crystal & symmetry & case & theory & volume [A^3/atom] & measured \\
\hline
triclinic InSb$_{2}$Te & P$\bar{1}$, #2 & - & PET-OMat-S (machine-learned potential) & 31.4 & - \\
cubic Pt$_{7}$Al & Fm$\bar{3}$m, #225 & - & optB86b-vdW & 15.2 & - \\
orthorhombic BaSrZnAs$_{2}$ & Cmc2$_{1}$, #36 & - & PET-OMat-S (machine-learned potential) & 29.6 & - \\
tetragonal Sc$_{3}$Cu$_{2}$Zn & P4/mmm, #123 & - & r2SCAN+D3(BJ)-ATM & 17.2 & - \\
tetragonal Sn$_{4}$GeTe$_{5}$ & I4, #79 & - & r2SCAN & 31.7 & - \\
L12 VRh$_{3}$ & - & -1.2% strain applied along the [001] axis & MS1 & 13.3 & unstrained VRh3 (Pm-3m): volume = 13.55 Å³/atom (diffraction) \\
hexagonal Au$_{5}$Se & P$\bar{6}$2m, #189 & - & vdW-DF2 & 21.2 & - \\
tetragonal HfNi$_{2}$Si$_{2}$ & I4/mmm, #139 & pressure: 5 GPa & HSE06 & 13.0 & - \\
rhombohedral CaZrN$_{2}$ & R$\bar{3}$m, #166 & pressure: 8 GPa & r2SCAN & 12.8 & - \\
α-nitrogen (N) & - & - & vdW-DF3-opt1 & 19.6 & - \\
K2SnHfTe2Se2 & P2/m & - & SevenNet-l3i5 (machine-learned potential) & 32.1 & - \\
tetragonal silver metaborate (AgBO$_{2}$) & I$\bar{4}$2d, #122 & - & PET-MAD-S 1.6 (machine-learned potential) & 9.2 & - \\
BaNbBiO6 & P312 & - & r2SCAN0+SOC & 16.3 & - \\
Mg2CdZn3O6 & P3m1 & +1.6% biaxial strain in the (10-10) plane & LDA & 9.9 & - \\
triclinic LiS$_{8}$ & P$\bar{1}$, #2 & pressure: 6 GPa & optB88-vdW & 18.1 & - \\
orthorhombic tin monosulfide (SnS) & Cmc2$_{1}$, #36 & - & vdW-DF3-opt1 & 23.9 & SnS (Pnma): volume = 24.19 Å³/atom (diffraction) \\